Simulation summary

We ran PBE on zinc-blende InAs in F-43m (+1% biaxial strain in the (110) plane) and found that its density is 5.287 g/cm³, its mean distance to the nearest neighbour is 2.680 Å, its shortest distance from In to its first shell of neighbours is 2.680 Å, its longest distance from In to its first shell of neighbours is 2.690 Å and its strain normal to the (110) plane is -0.681 %. As measured, unstrained InAs (zincblende, F-43m) has a density of 5.67 g/cm³ (300 K).

We ran PBE on GaAlN2 in P3m1 and found that its density is 4.624 g/cm³, its mean distance to the nearest neighbour is 1.925 Å, its lattice constant a is 3.173 Å, its lattice constant c is 10.28 Å and its mean distance from the N site to its 4 nearest neighbours is 1.938 Å.

When ZrSiC2 in P6_3mc, No. 186 is calculated with PBE, the density is 4.413 g/cm³, the mean distance to the nearest neighbour is 1.963 Å, the lattice constant a is 3.377 Å, the lattice constant c is 10.92 Å and the mean distance from the Zr site to its 4 nearest neighbours is 2.150 Å.

We ran PBE+D3(BJ) on PtVS4 in P2/m, No. 10 and found that its density is 5.967 g/cm³, its mean distance to the nearest neighbour is 2.372 Å, its lattice constant a is 5.119 Å, its lattice constant b is 3.404 Å, its lattice constant c is 5.977 Å and its β of the conventional cell is 90.09 °.

We ran LDA on GaIn2P2As in P3m1 and found that its density is 5.048 g/cm³, its mean distance to the nearest neighbour is 2.446 Å, its lattice constant a is 4.073 Å, its lattice constant c is 9.986 Å and its mean distance from the In site to its 4 nearest neighbours is 2.523 Å.

When CuEu2O4 in I4/mmm, No. 139 is calculated with PBEsol, the density is 8.112 g/cm³, the mean distance to the nearest neighbour is 2.133 Å, the lattice constant a is 3.866 Å, the lattice constant c is 11.82 Å and the mean distance from the Eu site to its 4 nearest neighbours is 2.283 Å. Experimentally, it has a = 3.901, c = 11.903 Å (X-ray powder diffraction).

When Cd2AsBr in P3m1 is calculated with PBE+D3(BJ), the density is 5.094 g/cm³, the mean distance to the nearest neighbour is 2.643 Å, the lattice constant a is 4.468 Å, the lattice constant c is 7.158 Å and the mean distance from the Br site to its 3 nearest neighbours is 2.889 Å.

When CdSiN2 in P-6m2, No. 187 is calculated with PBE+D3(BJ), the density is 4.896 g/cm³, the mean distance to the nearest neighbour is 1.947 Å, the lattice constant a is 3.373 Å, the lattice constant c is 5.803 Å and the mean distance from the Cd site to its 3 nearest neighbours is 1.947 Å.

We ran PBEsol on BTaC2 in P63mc and found that its density is 8.710 g/cm³, its mean distance to the nearest neighbour is 1.773 Å, its lattice constant a is 3.111 Å, its lattice constant c is 9.817 Å and its mean distance from the Ta site to its 4 nearest neighbours is 2.021 Å.

We ran PBE on RuSi in P6_3/mmc, No. 194 and found that its density is 7.476 g/cm³, its mean distance to the nearest neighbour is 2.434 Å, its lattice constant a is 3.332 Å, its lattice constant c is 5.969 Å and its shortest distance from Ru to another atom is 2.434 Å. As measured, RuSi (cubic) has a density of 8.246 g/cm³.

When NbTe2 in P6_3/mmc, No. 194 is calculated with PBE+D3(BJ), the density is 7.732 g/cm³, the mean distance to the nearest neighbour is 2.784 Å, the lattice constant a is 3.638 Å, the lattice constant c is 13.04 Å and the mean distance from the Te site to its 3 nearest neighbours is 2.784 Å. Experiment gives NbTe2 (C2/m) a density of 7.6 g/cm³.

We ran PBE on GeTiO3 in R-3, No. 148 and found that its density is 3.570 g/cm³, its mean distance to the nearest neighbour is 1.920 Å, its lattice constant a is 5.043 Å, its lattice constant c is 21.35 Å and its mean distance from the Ge site to its 6 nearest neighbours is 2.721 Å.